Benchmark for Rb4B9S9 (P-1)

Volume. Calculations give 22.62 Å³/atom with DFT (r2SCAN). Measurements give 22.12 Å³/atom (diffraction).